Simulation summary

As measured, NbRh3 (Pm-3m) has a volume of 14.34 Å³/atom (diffraction). With HSEsol, we obtain for L12 NbRh3 an average volume per atom of 13.9 Å³ per atom.
When Bi2Hg3S2Cl8 (C2/m) is measured, the optical gap is 3.26 eV (at an unstated temperature, by optical measurement). With HISS, we obtain for Bi2Hg3S2Cl8 (space group C2/m) (lattice parameters and atomic positions from r2SCAN+rVV10) a calculated E_g^dir of 4.57 eV.
Experiment gives Pb4V2O4(Se2O5)(SeO3)4 (Fdd2) a volume of 15.07 Å³/atom (296 K, diffraction). With r²SCAN+D4, we obtain for Pb4V2O4(Se2O5)(SeO3)4 (space group Fdd2) an average volume per atom of 14.9 Å³ per atom.
In the lab, Ta2AlC (P63/mmc) shows a shear modulus of 121 GPa (polycrystal, experiment), a Young's modulus of 292 GPa (211 MAX phase) and a Poisson's ratio of 0.2 (211 MAX phase). Calculations on Ta2AlC MAX phase (space group P6_3/mmc) with MS2 yield an aggregate shear modulus of 132 GPa, a Young's modulus of a randomly oriented polycrystal of 328 GPa, an orientation-averaged Poisson's ratio of 0.237, an elastic constant C11 of 361 GPa, an elastic constant C12 of 124 GPa and an elastic constant C13 of 138 GPa.
With PBE, we obtain for BeAlSiO4(OH) (space group P21/c) an aggregate shear modulus of 90.5 GPa, a Young's modulus of a randomly oriented polycrystal of 224 GPa, an orientation-averaged Poisson's ratio of 0.239, an elastic constant C11 of 263 GPa, an elastic constant C12 of 78.6 GPa and an elastic constant C13 of 94.8 GPa.
With r²SCAN+rVV10, we obtain for RbBa2P5O15 (space group Pc) an energy required to separate the solid into free neutral atoms of 5.57 eV per atom.
In the lab, FeP4 (P21/c) shows a band gap of 0.32 eV (monoclinic, 300 K, thermal gap, twice the resistivity activation energy, resistivity vs temperature). With PBEsol+DMFT at 600 K with a fixed double counting, paramagnetic, we obtain for α-FeP4 (single point on the r2SCAN geometry) a calculated energy gap of 0.80 eV.
Experiment gives ZrRh3 (Pm-3m) a volume of 15.06 Å³/atom (diffraction). Calculations on L12 ZrRh3 with vdW-DF-cx yield an average volume per atom of 15.0 Å³ per atom.
In experiments on CsSc(SeO3)2 (Pnma), the optical gap is 5.2 eV (298 K, UV-vis diffuse reflectance). Calculations on CsSc(SeO3)2 (space group Pnma) (single point on the r2SCAN geometry) with evGW0 yield a calculated energy gap of 7.62 eV.
Experimentally, NiO (Fm-3m) has an electronic permittivity of 5.7 (298 K). Calculations on NiO (space group Fm-3m) with PBE0 yield an ε_∞ of 5.05.
Measurements on CrSi2 (P6222) find a volume of 12.02 Å³/atom (diffraction). Calculations on C40 CrSi2 (space group P6_222) with SCAN yield an average volume per atom of 11.5 Å³ per atom.
Experimentally, CuSiO3·H2O (R-3) has a volume of 9.34 Å³/atom (diffraction). Calculations on CuSiO3·H2O dioptase with RPBE yield an average volume per atom of 10.7 Å³ per atom.
Experimentally, LiGaTe2 (I-42d) has a band gap of 2.41 eV. Calculations on chalcopyrite LiGaTe2 with HSEsol yield a calculated energy gap of 2.46 eV.
Experimentally, WTe2 (Pmn21) has a formation enthalpy of -38 kJ/mol (single crystal, 298.15 K, fluorine combustion calorimetry). With PBE, we obtain for WTe2 (space group Pmn2_1) a ΔE_f of -0.10 eV per atom.
Calculations on filled skutterudite PrFe4P12 with optB88-vdW yield an elastic constant C33 of 312 GPa, an elastic constant C44 of 111 GPa and an elastic constant C66 of 111 GPa.
Experimentally, BaZnOS (Cmcm) has a band gap of 3.9 eV (powder, diffuse reflectance). Calculations on BaZnOS (space group Cmcm) (single point on the r2SCAN geometry) with r²SCAN0 yield a calculated energy gap of 4.36 eV.